* RaMn2ThO6 in P4/mmm: r2SCAN+U volume 12.6 Å³/atom
* CsCu2Cl3 in Cmcm: HSE06 volume 28.2 Å³/atom; vs experiment: volume = 26.35 Å³/atom (diffraction)
* BaAuBr in Pnma: r2SCAN+rVV10 volume 30.2 Å³/atom
* MoCrB4 in P63mc: r2SCAN volume 8.5 Å³/atom